At the PBE level, PtNiGa2 [P4/mmm] shows a calculated bandgap energy of 0.0 eV. At the PET-OMat-S (machine-learned potential) level, Ta [Im-3m] shows a Voigt–Reuss–Hill shear modulus of 34.40 GPa, a Young's modulus (Voigt–Reuss–Hill average) of 97.26 GPa, an elastic stiffness coefficient c11 of 226.2 GPa, an elastic stiffness coefficient c12 of 167.9 GPa and an elastic stiffness coefficient c44 of 38.41 GPa. Experimentally, it has a shear modulus of 68.7 GPa (bcc), a Young's modulus of 190 GPa (bcc, 293 K), a C11 of 260.23 GPa (cubic, single crystal, 298 K), a C12 of 161 GPa (bcc, single crystal, 298 K) and a C44 of 82.55 GPa (cubic, single crystal, 298 K). At the PET-OMAD-S (machine-learned potential) level, Al1 B1 In1 N3 [#156] (remark: doubtful: the cell is unstable against strain in DFT) shows an elastic stiffness coefficient c11 of 170.3 GPa, an elastic stiffness coefficient c12 of 232.1 GPa, an elastic stiffness coefficient c13 of 109.0 GPa, an elastic stiffness coefficient c33 of 512.6 GPa and an elastic stiffness coefficient c44 of 73.38 GPa. At the HSE06@PBE level, O2 Zr1 [#137] (under 2.5 GPa pressure) shows a calculated smallest valence-to-conduction band gap at the same k-point of 6.251 eV. In experiments on O2 Zr1 (tetragonal, P42/nmc), the smallest direct gap is 5.87 eV (film, nanostructure, 5 nm layers in Al2O3 nanolaminate, Al2O3 absorption subtracted, optical transmission and reflection). At the r²SCAN level, D022 VPd3 [I4/mmm] (remark: doubtful) shows a mean atomic volume of 14 Å^3/atom. When VPd3 (I4/mmm) is measured, the volume is 14.34 Å³/atom (diffraction). According to r²SCAN, BaCu3V4O12 [R-3] has a highest spin moment of any atom of 1.050 μ_B. At the PBE+D3(BJ) level, Cd1 Te5 [#53] shows a maximum first-shell bond length around cadmium of 3.076 Å. At the PET-MAD-S 1.6 (machine-learned potential) level, Bi1 Cs2 F6 Rb1 [#225] shows a mean atomic volume of 24 Å^3/atom. Experimentally, Bi1 Cs2 F6 Rb1 (Fm-3m) has a volume of 22.96 Å³/atom (diffraction). According to AM05, Y2Ga3N5 [R-3m] has an electron effective mass m* of 0.34 m_e. At the PBE level, As4 Ga1 In4 Sb1 [#107] (remark: doubtful) shows a mean density of states in a window of roughly ±0.2 eV centred on EF of 0.459 states/eV per atom. At the GW (G₀W₀@PBE) level, 1T-SnSe2 [#164] (+2% (0001) biaxial strain) shows a calculated smallest valence-to-conduction band gap at the same k-point of 0.742 eV. Experimentally, unstrained SnSe2 (CdI2 type, P-3m1) has a smallest direct gap of 1.62 eV (single crystal, 300 K, forbidden direct transitions, optical absorption edge). At the rSCAN level, C6 Ge1 Si7 [#160] (remark: doubtful: it includes the strain energy of another functional's geometry) shows a formation energy per atom of -0.1 eV atom⁻¹.